Simulation summary

orthorhombic GeS (space group Pnma), +3.6% biaxial strain in the (100) plane | LDA | reciprocal of the direction-averaged inverse hole effective mass: 0.439 m_e | E_strained − E_unstrained: 15.72 meV atom⁻¹ | half-trace of the in-plane stress tensor (compression negative): 3.530 GPa [measured: unstrained GeS (orthorhombic layered, Pnma): hole mass 2.44 m_e (along c, 77 K, ARPES)]
Sn2F3I (space group Cmcm), +1% uniaxial strain along [100], other dimensions held | GGA-PBEsol | reciprocal of the direction-averaged inverse hole effective mass: 0.592 m_e | E_strained − E_unstrained: 0.315 meV atom⁻¹ | uniaxial stress (tension positive): 0.711 GPa
trigonal PbHgS2 (space group P3m1) | GGA-PBEsol | reciprocal of the direction-averaged inverse hole effective mass: 0.658 m_e
tetragonal CdP2 (space group I4122), +3% shear strain between [110] and [001] | r²SCAN | reciprocal of the direction-averaged inverse hole effective mass: 0.541 m_e | E_strained − E_unstrained: 2.645 meV atom⁻¹ | shearing stress: 1.256 GPa
rhombohedral ordered In1.5Al0.5O3 (space group R3), +2.4% biaxial strain in the (0001) plane, other dimensions held | GGA-PBE (remark: doubtful) | reciprocal of the direction-averaged inverse hole effective mass: 1.867 m_e | E_strained − E_unstrained: 16.88 meV atom⁻¹
trigonal CsAu3O2 (space group P-3m1), -2.25% biaxial strain in the (10-10) plane | GGA-PBE | reciprocal of the direction-averaged inverse hole effective mass: 0.581 m_e | E_strained − E_unstrained: 1.346 meV atom⁻¹ | half-trace of the in-plane stress tensor (compression negative): -0.269 GPa
monoclinic MgSiO3 (space group C2/m) | LDA | reciprocal of the direction-averaged inverse hole effective mass: 2.401 m_e | polycrystalline shear modulus in the Voigt-Reuss-Hill approximation: 91.78 GPa | Hill-averaged Young's modulus: 229.3 GPa | isotropic Poisson ratio (VRH): 0.249 | longitudinal acoustic velocity (polycrystalline average): 8.950 km s⁻¹ [measured: MgSiO3 (Pbca): Poisson's ratio 0.215 (295 K, Voigt-Reuss-Hill average of measured elastic constants); MgSiO3 (orthorhombic): longitudinal speed of sound 8.078 km/s (single crystal, 298 K, Hill average from single-crystal elastic constants, Brillouin scattering); MgSiO3 (perovskite (GdFeO3 type), Pnma): shear modulus 184.2 GPa (Hill average); MgSiO3 (phase not stated): Young's modulus 90 GPa (ceramic)]
trigonal TiSiC2 (space group P3m1) | GGA-PBE | reciprocal of the direction-averaged inverse hole effective mass: 0.703 m_e | polycrystalline shear modulus in the Voigt-Reuss-Hill approximation: 82.26 GPa | Hill-averaged Young's modulus: 214.5 GPa | single-crystal elastic constant C11: 334.8 GPa | single-crystal elastic constant C12: 104.2 GPa